WTi3O8 (C2/m), +1.5% biaxial strain in the (010) plane
functional: LDA
net magnetization: 0.00 μB/atom

BiVO$_{4}$ (P-4m2, no. 115), on the lattice of BiNbO4
functional: vdW-DF-C09
N(E) within ~0.2 eV of E$_{F}$: 0.461 states/eV per atom
near-E$_{F}$ spin polarization: 40.46 %
maximum local spin moment: 0.354 Bohr magnetons

MoPb$_{2}$ (P6$_{4}$22, no. 181), -1.5% uniaxial strain along [1-100]
functional: MACE-MPA-0 (machine-learned potential)
strain energy: 1.122 meV atom⁻¹
σ$_{uniaxial}$ (tensile > 0): -1.119 GPa

GeSi$_{2}$O$_{6}$ (C222, no. 21), +2.25% biaxial strain in the (001) plane, other dimensions held
functional: PBE+D3(BJ)
theoretical band gap: 4.14 eV

GeBiSbS$_{4}$ (I-4m2, no. 119)
functional: PBEsol
crystal density: 5.462 g/cm³
average nearest-neighbour interatomic distance: 2.705 angstrom
a: 5.483 angstrom
lattice parameter c: 10.75 angstrom
mean radius of the first coordination shell around the sulfur site: 2.734 angstrom

RbKH4N2 (Pm), +1.5% uniaxial strain along [100], other dimensions held
functional: LDA
average nearest-neighbour interatomic distance: 1.469 angstrom
shortest K nearest-neighbour distance: 2.776 angstrom
d$_{max}$ from K to its first coordination shell: 3.046 angstrom

In$_{4}$PAs$_{2}$Sb (Cm, no. 8), -0.75% biaxial strain in the (001) plane
functional: PBEsol
average volume per atom: 28.6 Å³/atom

Fe$_{2}$Co$_{2}$PtNi (Amm2, no. 38), +1% biaxial strain in the (001) plane
functional: PBE
theoretical band gap: 0.00 eV

B1 LiCl, -2% biaxial strain in the (001) plane
functional: CHGNet 0.3.0 (machine-learned potential)
strain energy: 2.341 meV atom⁻¹
average in-plane stress (tensile positive): -1.240 GPa

K$_{5}$CuSb$_{2}$ (R-3m, no. 166)
functional: LDA
remark: doubtful
harmonic average of the effective mass of holes over crystal directions: 1.046 m0

Li3CoAl9Si5 (P-62m)
functional: PBE
maximum local spin moment: 0.000 Bohr magnetons

NaLaZr$_{2}$O$_{6}$ (Pmma, no. 51), Pmma order with 67% unlike pairs
functional: WC
remark: doubtful
electron effective mass m*: 0.71 m0

NaCd (Pmmn)
functional: PBE
N(E) within ~0.2 eV of E$_{F}$: 0.390 states/eV per atom

CdSnP2 (R3m), +1.5% uniaxial strain along [0001]
functional: PBEsol
a: 4.153 angstrom
lattice parameter c: 20.51 angstrom
crystal density: 4.766 g/cm³
average nearest-neighbour interatomic distance: 2.506 angstrom
shortest Cd nearest-neighbour distance: 2.489 angstrom
d$_{max}$ from Cd to its first coordination shell: 2.651 angstrom
measured: unstrained CdSnP2 (chalcopyrite, I-42d): density 4.85 g/cm³ (298 K, X-ray)

Fe$_{4}$PbSi$_{3}$ (R3, no. 146)
functional: revPBE
net magnetization: 0.52 μB/atom

TiPtSe$_{4}$, 2D slab, on the lattice of SnPtSe4
functional: HSE03
theoretical band gap: 0.84 eV

Ga$_{7}$NSb$_{6}$ (R3m, no. 160)
functional: r²SCAN+SOC
N(E) within ~0.4 eV of E$_{F}$: 0.110 states/eV per atom

Sn$_{2}$CGe (P3m1, no. 156)
functional: PW91
remark: doubtful
N(E) within ~0.2 eV of E$_{F}$: 0.157 states/eV per atom

Y$_{3}$In$_{2}$Al$_{2}$GaN$_{8}$ (Cm, no. 8), +1.2% uniaxial strain along [100]
functional: PBEsol
d$_{max}$ from Al to its first coordination shell: 2.300 angstrom
mean transverse strain ε$_{trans}$: -0.178 %

Bi8Te9 (R-3m), -2% biaxial strain in the (0001) plane
functional: r²SCAN+D3(BJ)
a: 4.325 angstrom
lattice parameter c: 108.3 angstrom
crystal density: 8.010 g/cm³
average nearest-neighbour interatomic distance: 3.075 angstrom
shortest Te nearest-neighbour distance: 3.039 angstrom
d$_{max}$ from Te to its first coordination shell: 3.248 angstrom
measured: unstrained Bi8Te9 (R-3m): a = 4.41, c = 103 Å (diffraction)

MnFeCo (I4mm, no. 107), -2% uniaxial strain along [110]
functional: BLYP
remark: doubtful
average volume per atom: 11.3 Å³/atom

SnTiS$_{2}$Se$_{2}$ (P3m1, no. 156), +1% biaxial strain in the (0001) plane
functional: rVV10
strain energy: 1.898 meV atom⁻¹
average in-plane stress (tensile positive): 1.280 GPa

HfTiC$_{2}$ (P4/mmm, no. 123)
functional: PET-OMAD-S (machine-learned potential)
second-order elastic constant C$_{44}$: 131.4 GPa

TaRuO$_{4}$ (Pmmm, no. 47)
functional: SCAN
remark: doubtful: it includes the strain energy of another functional's geometry
formation enthalpy: -2.10 eV/atom